First-principles data

Within HSE06 hybrid DFT, RaCo2F6 (Fm-3m) is found to have a net magnetic moment μ of 0.00 μB per atom.
The (131) surface of B33 HfPt (Cmcm) was studied in r2SCAN meta-GGA, where its specific surface energy equals 1.99 J/m^2.
Within r2SCAN meta-GGA, AuReN2 (P-6m2, no. 187) is found to have a V/N of 11.7 Å3/atom.
Within DFT (PBEsol), eta-MgZn2 is found to have a shear elastic modulus of 37 GPa and a Young's modulus E of 95 GPa. When it is measured, the shear modulus is 32.6 GPa (single crystal, Hill average of measured single-crystal elastic constants) and the Young's modulus is 68.65 GPa (hexagonal Laves, polycrystal).
Within r2SCAN meta-GGA, the Ir2GeSi (100) surface (P2_1/c, no. 14) is found to have a ΔE_ads of undissociated H2O at the r²SCAN level of -0.41 eV.
PrNiF6 (P-1, no. 2) was studied in r2SCAN+U, where its B_0 equals 80 GPa.
Within r2SCAN+U+rVV10, Co16MoO4(TeO6)4(TeO3)3 (P1, no. 1) is found to have a V/N of 12.2 Å3/atom.
Within r2SCAN meta-GGA, beta-Nb2C is found to have a net magnetic moment μ of 0.00 μB per atom.
ZrAsN (Cmcm) was studied in r2SCAN meta-GGA, where its net magnetic moment μ equals 0.00 μB per atom.
Within GLLB-SC, Zn4TiGe2SiN8 (P2, no. 3) is found to have a computed offset of the lowest direct bandgap above the fundamental bandgap with the GLLB-SC functional of 0.23 eV.
Within r2SCAN meta-GGA, the VBO4 (100) surface (I-4, no. 82) is found to have a H2O adsorption energy (r2SCAN) of -0.53 eV.
the ScHfN2 (10-10) surface (P6_3/mmc, no. 194) was studied in r2SCAN meta-GGA, where its specific surface energy equals 1.80 J/m^2.
Within r2SCAN meta-GGA, SrTi2Ta4N10 (Cm, no. 8) is found to have a heat of formation of -1.36 eV atom⁻¹.
Within r2SCAN meta-GGA, Fe4As5Te3 (P1, no. 1) is found to have a net magnetic moment μ of 0.00 μB per atom.
The (210) surface of NaPtGa2 (Pnma) was studied in r2SCAN+rVV10, where its specific surface energy equals 0.98 J/m^2.
Within r2SCAN+rVV10, V2O3(SO4)2 (C2) is found to have a net magnetic moment μ of 0.00 μB per atom.
TaIr5Zn2 (I4/mmm, no. 139) was studied in r2SCAN meta-GGA, where its density equals 18.56 g cm⁻³, its energy relative to competing phases equals 20 meV per atom, its cohesive energy E_c equals 6.29 eV atom⁻¹ and its total density of states (TDOS) at E_F equals 0.37 per eV per atom.
Ti2RuIr2Ge2 (R3m, no. 160) was studied in r2SCAN meta-GGA, where its heat of formation equals -0.82 eV atom⁻¹.
CaMg2As2 (P-3m1, no. 164) was studied in r2SCAN meta-GGA, where its density equals 3.40 g cm⁻³, its energy relative to competing phases equals -107 meV per atom and its cohesive energy E_c equals 3.39 eV atom⁻¹. In experiments on it, the density is 3.4 g/cm³ (Al2CaSi2 type, X-ray density).
ZrWTeO8 (P2, no. 3) was studied in r2SCAN meta-GGA, where its shear elastic modulus equals 41 GPa and its Young's modulus E equals 110 GPa.
Er3RhB4 (Pmmm, no. 47) was studied in r2SCAN meta-GGA, where its shear elastic modulus equals 96 GPa and its Young's modulus E equals 237 GPa.
Within r2SCAN meta-GGA, Ga2ZrO5 (Cmcm) is found to have a V/N of 12.1 Å3/atom.
Within HSE06 hybrid DFT, Sr2Sn (Pnma, no. 62) is found to have a computed band-gap energy of 0.54 eV.
Sr10Ca2Ga4Al10O32Te (I-4, no. 82) was studied in DD-r2SCANH with spin-orbit coupling, where its computed band-gap energy equals 3.38 eV.